First-principles data

[PBEsol] orthorhombic HfWO5 (Pmm2), point defect N_O (site 6 of 6), N doping level: 10% (remark: doubtful): c-axis length = 3.909 angstrom
[PBEsol] tetragonal ZrMo2 (I4_1/amd), point defect Sc_Zr, 12.5% Sc-doped, under -0.8% (001) epitaxial strain (remark: doubtful: differences from other cells or methods may come from unequal k-meshes, smearings or other settings): c-axis length = 7.597 angstrom, mean distance between the dopant and its 16 nearest neighbours = 3.146 angstrom, change in cell volume per atom = -0.259 %
[r2SCAN] rhombohedral SnGeSTe (R3m), point defect P_S, P doping level: 25% (remark: doubtful): c-axis length = 21.95 angstrom
[PBEsol] orthorhombic TlGaTi2S6 (Pmm2) (remark: doubtful): c-axis length = 5.497 angstrom
[rVV10] ScGe2SbTe5 (P3m1), Bi substituting for Te (next to 3 Sc), 1 in 20 (remark: doubtful): c-axis length = 17.34 angstrom
[PBE+D3(BJ)] 2H-WSSe, point defect Br_Se, 1 out of 8 (remark: doubtful): c-axis length = 12.50 angstrom
[rVV10] orthorhombic C (carbon) (Fmmm) (remark: doubtful): c-axis length = 6.744 angstrom; vs experiment: a = 2.456, b = 4.254, c = 6.696 Å (diffraction, on the paper's own axes)
[r2SCAN] rhombohedral PbSnSeTe (R3m), point defect Cl_Se, Cl doping level: 14.3% (remark: doubtful): c-axis length = 21.99 angstrom